Calculated properties

When CoNi7B4 (space group Cmm2, #35) is calculated with PET-OMat-S (machine-learned potential), the atomic volume is 8.7 Å3/atom.
We ran PBEsol+SOC on L10-ordered PtFe (remark: not the ground state) and found that its density of states within about 0.4 eV of the Fermi energy is 1.195 states/eV per atom, its largest single-site spin moment (m_max) is 2.801 Bohr magnetons and its magnitude of the largest atomic orbital magnetic moment is 0.072 Bohr magnetons. Experiment gives it an ordered moment of 2.8 μB (for Fe, by neutron diffraction, on a bulk sample).
When TaW2N3 (space group R32, #155) is calculated with r2SCAN, the density ρ is 15.76 g/cm³, the average nearest-neighbor distance is 2.199 Å, the lattice parameter a is 4.999 Å, the c-axis lattice parameter is 8.626 Å and the mean distance between the tungsten site and the 6 closest atoms is 2.201 Å.
We ran MS-PBEl on CaMoO4 (space group P4/nbm, #125) and found that its calculated bandgap energy is 3.35 eV. When CaMoO4 (tetragonal scheelite, I41/a) is measured, the band gap is 4.5 eV (single crystal, optical absorption).
We ran r2SCAN on Cr2P (space group Fm-3m) and found that its density of states within about 0.4 eV of the Fermi energy is 0.680 states/eV per atom, its spin polarization near the Fermi level is -40.55 % and its largest single-site spin moment (m_max) is 2.930 Bohr magnetons.
We ran EAM (force field) on Co9AgCu2 (space group P-1) (-0.5% biaxial strain in the (001) plane) and found that its atomic volume is 11.8 Å3/atom.
When Lu2SbTe (space group Fd-3m, #227) is calculated with PET-MAD-S 1.6 (machine-learned potential), the atomic volume is 27.3 Å3/atom.
We ran PET-OMat-S (machine-learned potential) on Ni2CuAl (space group P4/mmm, #123) and found that its atomic volume is 11.5 Å3/atom.
We ran PBEsol on Zn6Te5Se (space group C2/m, #12) (remark: without LO-TO splitting) and found that its maximum zone-center phonon frequency (no LO-TO splitting) is 154 1/cm.
When SrSnO3 (space group Imma, #74) (+2.4% [010] uniaxial strain) is calculated with HSE06, the longest Sn–X distance (X = first-shell neighbor) is 2.099 Å and the mean transverse strain ε_trans is -0.551 %.
When RhPt4Ag3 (space group P3m1, #156) is calculated with PBEsol+DMFT, the largest lasting magnetic moment of any d shell in the paramagnetic regime is 0.314 Bohr magnetons, the largest equal-time local magnetic moment of any d shell is 1.302 Bohr magnetons and the QP mass enhancement is 1.121.
We ran LDA (VWN) on NbMoPt6 (space group P4/mmm, #123) (ε_biax = -0.5% in the (001) plane) and found that its density of states within about 0.2 eV of the Fermi energy is 1.353 states/eV per atom, its spin polarization near the Fermi level is 7.82 % and its largest single-site spin moment (m_max) is 0.620 Bohr magnetons.
We ran r2SCAN on Ca3In2O6 (space group I4/mmm) and found that its onset energy of strong light absorption (abs. coeff. 10/μm) is 4.336 eV, its optical reflectance for 589 nm light is 12.01 %, its real refractive index (589 nm) is 2.061, its extinction coefficient κ (λ = 589 nm) is 0.000, its real refractive index (193 nm) is 2.390 and its extinction coefficient κ (λ = 193 nm) is 0.900.
We ran r2SCAN on Mg4Ag2Au4InPb (space group P2/m, #10) and found that its mean distance between the lead site and the 14 closest atoms is 3.147 Å.
We ran HSE06 on Ti3NbMn4 (space group C2/m, #12) (remark: doubtful: it includes the strain energy of another functional's geometry) and found that its relative energy E_rel (reference: Fmmm ordering) is 0.628 meV per atom.
When In3Ga2AlP6 (space group Pm, #6) (shear strain of +2.25% between the [010] and [100] directions) is calculated with rSCAN, the hole effective mass (harmonic mean over directions) is 0.252 mₑ.
We ran PBEsol+D3 on Ga2Se2Te (space group I41md, #109) (ε_biax = +1.5% in the (001) plane) (remark: doubtful: the result may owe much to the strain of another method's geometry) and found that its calculated lowest direct band-gap energy E_dir is 1.631 eV.
When 2H-YCuO2 (ε_biax = -4.5% in the (0001) plane) is calculated with PET-OMat-S (machine-learned potential), the atomic volume is 14.6 Å3/atom.
When Ti6AlPb (space group P-6m2, #187) is calculated with WC (remark: doubtful: it includes the strain energy of another functional's geometry), the formation energy from the elements is -0.16 eV per atom.
We ran PBEsol on Al2STe2 (space group Imm2, #44) and found that its formation energy from the elements is -0.57 eV per atom.
When In3S4 (space group C2/m) is calculated with r2SCAN, the minimum distance from In to any other atom is 2.557 Å.
When lithium niobate-type MgTiO3 ((0001) plane strained biaxially by +2%, remaining dimensions unchanged) is calculated with HLE16, the calculated bandgap energy is 3.23 eV. In experiments on unstrained MgTiO3 (R-3), the band gap is 3.7 eV (298 K).
We ran DD-RSH-CAM on C5H7N3O3 (space group P21/c, #14) (P = 2 GPa) and found that its calculated lowest direct band-gap energy E_dir is 4.889 eV.
We ran HSE06 on In2AlNAs2 (space group P-3m1, #164) and found that its density of states within about 0.2 eV of the Fermi energy is 0.257 states/eV per atom.
We ran r2SCAN on AgAu3In4O8 (space group Imm2, #44) (remark: doubtful: the gap is so narrow that the bands may be inverted) and found that its me* is 0.44 mₑ.
When La2NiCuGe2 (space group P-6m2, #187) is calculated with MACE-MPA-0 (machine-learned potential), the atomic volume is 22.0 Å3/atom.
When L12 Pt3Sn is calculated with PBEsol, the atomic volume is 16.1 Å3/atom. As measured, Pt3Sn (Pm-3m) has a volume of 16.00 Å³/atom (diffraction).
We ran r²SCAN0+SOC on KZnP (space group P-6m2, #187) and found that its calculated bandgap energy is 2.40 eV.
We ran r2SCAN on Cu4ZrSnS6 (space group Cm, #8) and found that its formation energy from the elements is -0.69 eV per atom.
We ran vdW-DF on Ta7Rh6 (space group R-3m, #166) and found that its density of states within about 0.4 eV of the Fermi energy is 0.854 states/eV per atom.
We ran optB86b-vdW on Ba2Au3In4Ga (space group P-4m2, #115) and found that its density of states within about 0.2 eV of the Fermi energy is 0.561 states/eV per atom.
When BiAs7Se12 (space group Pm, #6) is calculated with PET-OMat-S+D3(BJ) (machine-learned potential), the formation energy from the elements is -0.12 eV per atom.